tetragonal V5Si3, spin-orbit: if heavy by linear response in r2SCAN → electron-phonon coupling strength 0.37
tetragonal TiV9W2Si4 (P-4m2, tetragonal) by linear response in r2SCAN → electron-phonon coupling strength 0.91
trigonal ordered Zr0.75Ti0.25N (P-3m1, trigonal) by linear response in r2SCAN → electron-phonon coupling strength 0.25
tetragonal Nb2MoGe2 (P4/mbm, tetragonal) by linear response in r2SCAN → electron-phonon coupling strength 0.73
cubic NbTc2Ge (Fm-3m, cubic) by linear response in r2SCAN → electron-phonon coupling strength 0.23
hexagonal NbTcSi (P-62m, hexagonal), spin-orbit: if heavy by linear response in r2SCAN → electron-phonon coupling strength 0.96
Al3B8 (P6/mmm), spin-orbit: if heavy by linear response in r2SCAN → electron-phonon coupling strength 0.48
HfTeS (P-3m1) by linear response in PBEsol (remark: relaxed again to a volume 9% smaller than its try's) → electron-phonon coupling strength 0.31
tetragonal LaPt2B2C (I4/mmm, tetragonal) by linear response in r2SCAN → electron-phonon coupling strength 0.85
hexagonal CrRu5B12 (P-6m2, hexagonal), spin-orbit: if heavy by linear response in r2SCAN → electron-phonon coupling strength 0.27
tetragonal Pd4Cu3H3 (I4mm, tetragonal), spin-orbit: if heavy by linear response in r2SCAN → electron-phonon coupling strength 0.33
trigonal Ba7O6 (P-3m1, trigonal), spin-orbit: if heavy by linear response in r2SCAN → electron-phonon coupling strength 0.28
ScNb5Cu3 (P4/nmm), spin-orbit: if heavy by linear response in r2SCAN → electron-phonon coupling strength 0.94
cubic HfIrSn (F-43m, cubic) by linear response in r2SCAN → electron-phonon coupling strength 0.69
orthorhombic Ni3Be2Si4 (Imm2, orthorhombic) by linear response in r2SCAN → electron-phonon coupling strength 0.68
rhombohedral Sc4GeS3 (R-3m, rhombohedral), spin-orbit: if heavy by linear response in r2SCAN → electron-phonon coupling strength 0.51
hexagonal ScMo2C3 (P63/mmc, hexagonal), spin-orbit: if heavy by linear response in r2SCAN → electron-phonon coupling strength 0.65
cubic ZnAl3 (Pm-3m, cubic), spin-orbit: if heavy by linear response in r2SCAN → electron-phonon coupling strength 0.48
Ba4HgSi (P21/m) by linear response in PBEsol → electron-phonon coupling strength 0.74
MoTc6C (R-3), spin-orbit: if heavy by linear response in r2SCAN → electron-phonon coupling strength 1.61
LaZn2Si2 (I4/mmm) by linear response in r2SCAN → electron-phonon coupling strength 0.50
SrBi3 (Pm-3m) by linear response in r2SCAN → electron-phonon coupling strength 1.38
Li3PtGe3 (P-4m2) by linear response in PBEsol → electron-phonon coupling strength 0.33
rhombohedral NbB2 (R-3m, rhombohedral) by linear response in r2SCAN → electron-phonon coupling strength 0.13; vs experimental value: NbB2 (P6/mmm): electron–phonon coupling constant = 0.36 (polycrystal, by McMillan's formula, McMillan formula from calorimetric Tc and Debye temperature)
BiSnSe3 (P21/m) by linear response in PBEsol → electron-phonon coupling strength 0.78
trigonal Ti3Nb2CN4 (P-3m1, trigonal) by linear response in r2SCAN → electron-phonon coupling strength 0.52